Compound  Space group  System  Functional  Remark  Result  measured
Pt  -  N_{i}^0, 27-atom supercell  PBEsol  -  density of states within about 0.4 eV of the Fermi level 1.236 states/eV per atom  -
BiSbMnFeO6  R3  -  r²SCAN  doubtful  density of states within about 0.4 eV of the Fermi level 0.391 states/eV per atom; spin polarisation near the Fermi level -47.49 %  -
TiMo2HfO8  P2/m  -  PBEsol  -  density of states within about 0.4 eV of the Fermi level 0.450 states/eV per atom; spin polarisation near the Fermi level 70.05 %  -
Al5TaTi2  P4/mmm  -  PBE  -  density of states within about 0.4 eV of the Fermi level 0.516 states/eV per atom  -
rock-salt NbC  -  Sn_{Nb}, Sn doping level: 12.5%  PBE  -  density of states within about 0.4 eV of the Fermi level 0.430 states/eV per atom  -
MoWNbSi6  Fmm2  -  rSCAN  doubtful: the average over energy may be far from the value at the Fermi level itself, and can even change the other way  density of states within about 0.4 eV of the Fermi level 0.246 states/eV per atom  -
Al6Cu2Ru  P-3m1  -  PBE  -  density of states within about 0.4 eV of the Fermi level 0.378 states/eV per atom  -
Mn2BaAs2  I4/mmm  -  r²SCAN  -  density of states within about 0.4 eV of the Fermi level 0.077 states/eV per atom; largest spin moment on one atom 3.780 μB  ordered moment 3.88 μB (tetragonal ThCr2Si2-type, for Mn, 10 K, neutron powder diffraction)
TiSSe  P3m1  Te_{Se}, site fraction 1/9  LDA  -  density of states within about 0.4 eV of the Fermi level 0.311 states/eV per atom  -
Ni4As3Bi  Pmm2  -  revPBE  -  density of states within about 0.4 eV of the Fermi level 0.637 states/eV per atom  -
YMn6Sn4Ge2  P6/mmm  -  r²SCAN  -  density of states within about 0.4 eV of the Fermi level 0.654 states/eV per atom; spin polarisation near the Fermi level -23.98 %; largest spin moment on one atom 3.075 μB  ordered moment 2.19 μB (hexagonal, Ge on 2c, single crystal, for Mn, 1.5 K, single-crystal neutron diffraction)
fluorite-type NbH2  Fm-3m  V_{Nb}^0, 48-atom supercell  PBE  -  density of states within about 0.4 eV of the Fermi level 0.367 states/eV per atom  -
Pd6GeSi2  P31m  V_{Si}^0, 27-atom supercell  LAK  -  density of states within about 0.4 eV of the Fermi level 0.319 states/eV per atom  -
Hf2SSe2Te  P3m1  Sb_{Te}, site fraction 1/4  LDA  doubtful: the average over energy may be far from the value at the Fermi level itself, and can even change the other way  density of states within about 0.4 eV of the Fermi level 0.239 states/eV per atom  -
ZrHf3CN3  Pmm2  V_{Zr}^0, 32-atom supercell  PBEsol  -  density of states within about 0.4 eV of the Fermi level 0.221 states/eV per atom  -
ThTc2Si2  I4/mmm  under +1.6% of biaxial strain in the (001) plane (on the ordered crystal's own axes)  r²SCAN  -  density of states within about 0.4 eV of the Fermi level 0.828 states/eV per atom  -